Calculated properties

* V3C [Cmcm, orthorhombic]: vdW-DF2 volume 11.4 Å³ per atom
* GaGeSb [R-3m, rhombohedral]: HSE06 volume 27.0 Å³ per atom
* ordered Sn0.4Ge0.6 [C2/m, monoclinic]: r2SCAN+rVV10 volume 27.1 Å³ per atom
* CdTlN3O6 [R3, rhombohedral]: r2SCAN volume 13.9 Å³ per atom [measured: volume = 14.07 Å³/atom (diffraction)]
* HfNbGaC [P-3m1, trigonal]: r2SCAN volume 15.3 Å³ per atom
* beta-Y2Si2O7 [C2/m]: optB88-vdW volume 13.2 Å³ per atom [measured: volume = 12.92 Å³/atom (280 K, diffraction)]
* SnCSi6 [Pmm2]: LDA volume 17.8 Å³ per atom
* Ga2Al2P3Bi [P3m1]: SevenNet-0 (machine-learned potential) volume 23.1 Å³ per atom
* La2Zr2O5Te2 [I4/mmm, tetragonal], at 9 GPa: MACE-MPA-0+D3(BJ) (machine-learned potential) volume 18.8 Å³ per atom
* hcp Rh [P6_3/mmc, hexagonal], at 12 GPa: MEAM (force field) volume 13.2 Å³ per atom [measured: Rh (Fm-3m) at ambient pressure: volume = 13.75 Å³/atom (diffraction)]
* Sc4Zn3Ga [R-3m, rhombohedral]: PET-MAD-S 1.6 (machine-learned potential) volume 18.6 Å³ per atom
* MgZnO2 [P4/mmm], -1% uniaxial strain along [110]: PBEsol volume 9.5 Å³ per atom
* Sr3AsClBr2 [P4/mmm, tetragonal]: r2SCAN volume 34.1 Å³ per atom
* ZrFe5O3 [P31m, trigonal]: HSE06 volume 12.1 Å³ per atom
* Sc3GaAl2N6 [P3m1, trigonal]: PBEsol volume 12.4 Å³ per atom
* Si5Sn [I-4m2, tetragonal]: vdW-DF3-opt2 volume 22.5 Å³ per atom
* K2SrIn [P4/mmm, tetragonal]: PBEsol volume 47.6 Å³ per atom
* BaAu2InSn [I-4m2, tetragonal]: PET-MAD-S 1.6 (machine-learned potential) volume 26.3 Å³ per atom
* TiRu2Pt2Al3 [P4mm, tetragonal]: HSE06 volume 14.0 Å³ per atom
* TaRhCo [P63/mmc], +3% biaxial strain in the (0001) plane: r2SCAN volume 14.2 Å³ per atom
* Mn3FeAl6 [Amm2, orthorhombic]: PBEsol volume 12.6 Å³ per atom
* LiO [P-62m, hexagonal], at 6 GPa: LAK volume 7.7 Å³ per atom [measured: LiO (P63/mmc) at ambient pressure: volume = 8.37 Å³/atom (diffraction)]
* YCo2Ni2Sn [Cmmm]: r2SCAN+rVV10 volume 15.4 Å³ per atom
* L12 FeCu3: rVV10 (remark: not the ground state) volume 12.3 Å³ per atom
* ScPtNiZn [I-4m2, tetragonal]: r2SCAN volume 14.6 Å³ per atom
* SrInN [P4/nmm, tetragonal]: HSE06 volume 20.8 Å³ per atom
* GaAlN2 [Pmc21], -2% biaxial strain in the (001) plane: PBEsol volume 10.6 Å³ per atom
* Au3SnBi2 [I4/mmm]: r2SCAN volume 24.8 Å³ per atom
* TaGe [P-6m2, hexagonal]: LDA volume 16.2 Å³ per atom
* MgPb2SnSe4 [C2/m, monoclinic], at 2 GPa: r2SCAN volume 25.9 Å³ per atom
* chalcopyrite-type ZnSnSb2: HSE06 volume 31.7 Å³ per atom
* TaNb2Sb3 [Imm2, orthorhombic]: r2SCAN+rVV10 volume 21.0 Å³ per atom